| Formula | Symmetry | System | Theory | Remark | Result | experiment |
|---|---|---|---|---|---|---|
| cubic YAu2Al | Fm-3m | in the YAu2In lattice | HSE06 | - | lowest optical phonon at the zone centre (negative if imaginary) 50.14 cm⁻¹ | - |
| A15 tungsten | - | biaxially strained by -1.5% in the (001) plane | PET-OMat-S (machine-learned potential) | - | lowest optical phonon at the zone centre (negative if imaginary) 102.0 cm⁻¹ | - |
| Na2SrSiO4 | I-42m | - | LDA | - | volume 12.5 Å³ per atom | - |
| tetragonal Nb3Te2 | I4/mmm | biaxially strained by +1% in the (001) plane | HSE06+D3(BJ) | - | theoretical band gap 0.00 eV | - |
| orthorhombic SrCd2O3 | Immm | - | DD-RSH-CAM | - | theoretical smallest direct gap 2.962 eV | - |
| hcp V | P63/mmc | - | LDA | - | density of states within about 0.2 eV of the Fermi level 1.607 states/eV per atom; mean Fermi velocity 3.564 10⁵ m/s; energy relative to the bcc structure 275.4 meV/atom | - |
| tetragonal Sc4Zr2Bi2ON | I4/mmm | - | PET-OMat-S (machine-learned potential) | without LO-TO splitting | highest zone-center phonon 455 cm⁻¹ | - |
| tetragonal Ag4InGaO8 | I-4 | - | PBEsol | doubtful: the cell and its end members may not have kept one structure | energy of mixing from Ag2InO4 and Ag2GaO4 in the I41/a structure 12.35 meV/atom | - |
| cubic IrRu | Pm-3m | - | HSE12 | - | magnetic moment 1.99 μB per atom | - |
| InPS2Se2 | P1 | - | r2SCAN | - | elastic Debye temperature 199.3 K | - |
| cubic TiRuAl2 | F-43m | - | HSE06 | - | theoretical band gap 0.86 eV | - |
| hexagonal Ti4ZnInN2 | P-6m2 | ε_[1-100] = -1%, uniaxial | r2SCAN | - | lowest optical phonon at the zone centre (negative if imaginary) 78.46 cm⁻¹ | - |
| tetragonal molybdenum disulfide | P42/mnm | - | HSE06 | without LO-TO splitting | highest zone-center phonon 487 cm⁻¹ | MoS2 (P63/mmc): highest zone-centre phonon = 470 cm⁻¹ (300 K, infrared reflectivity) |
| tetragonal AlBN2 | P-4m2 | - | PET-MAD-S 1.6 (machine-learned potential) | without LO-TO splitting | highest zone-center phonon 961 cm⁻¹ | - |
| tetragonal CsAgCdTe2 | I-4m2 | - | PET-OMat-S+D3(BJ) (machine-learned potential) | - | bulk modulus 24 GPa | - |
| cubic Pd4AlGa3 | Im-3m | - | r2SCAN | - | density 9.529 g/cm³; mean distance to the nearest neighbour 2.656 Å; lattice constant a 6.133 Å; mean distance from Al to its 8 nearest neighbours 2.656 Å; mean distance from Ga to its 8 nearest neighbours 2.656 Å | - |
| tetragonal Na2BaSrBi2 | P-4m2 | - | PET-OMAD-S (machine-learned potential) | - | lowest optical phonon at the zone centre (negative if imaginary) 39.28 cm⁻¹ | - |
| AgCuZnSiSe4 | I-4 | - | HSE06 | - | volume 22.9 Å³ per atom | - |
| cubic lanthanum nitride | I-43m | - | r2SCAN | - | density 4.458 g/cm³; mean distance to the nearest neighbour 2.403 Å; lattice constant a 7.695 Å; mean distance from the N site to its 4 nearest neighbours 2.430 Å | LaN (Fm-3m): density = 6.73 g/cm³ |
| orthorhombic In2Ga3N5 | Imm2 | - | PET-MAD-S 1.6 (machine-learned potential) | - | formation energy -0.40 eV per atom | - |
| tetragonal Mg2ZrCu | P4/mmm | - | LDA | - | density of states within about 0.2 eV of the Fermi level 0.643 states/eV per atom; mean Fermi velocity 5.113 10⁵ m/s | - |
| hexagonal La3CuSnSe7 | P63 | (0001)-plane biaxial strain: +2.4%, cell clamped out of plane | r2SCAN | - | mean distance to the nearest neighbour 2.606 Å; shortest distance from Sn to its first shell of neighbours 2.499 Å; longest distance from Sn to its first shell of neighbours 2.553 Å | - |
| hexagonal Zr5Ta | P-62m | in the Ti5Ta lattice | HSE06 | doubtful: differences from other cells or methods may come from unequal k-meshes, smearings or other settings | density of states within about 0.2 eV of the Fermi level 0.855 states/eV per atom | - |
| Ni2Ag3 | R-3m | - | HSE06 | - | theoretical band gap 0.00 eV | - |
| trigonal Mg2Hg2SeTe3 | P3m1 | - | r2SCAN | - | formation energy -0.63 eV per atom | - |
| monoclinic GaB4As5 | Cm | - | r2SCAN | - | electron effective mass 0.29 electron masses | - |
| BaInAlGe2 | P3m1 | - | PBEsol | - | lowest optical phonon at the zone centre (negative if imaginary) 51.79 cm⁻¹ | - |
| BaSrGe4As4 | P2/m | - | rVV10 | - | volume 26.4 Å³ per atom | - |
| orthorhombic Ru3WO8 | Immm | - | HSE06 | doubtful | theoretical band gap 0.53 eV | - |
| TiVGe | Pmmn | - | PET-OMAD-S (machine-learned potential) | doubtful: it relaxed to a cell whose proportions differ from the given one's by over 8% | formation energy -0.63 eV per atom | - |
| orthorhombic K2PdClBr3 | Amm2 | - | r2SCAN | - | formation energy -1.49 eV per atom | - |
| monoclinic Pt4Si3Ge | Pm | ε_[001] = -2%, uniaxial | WC | - | density of states within about 0.2 eV of the Fermi level 0.237 states/eV per atom | - |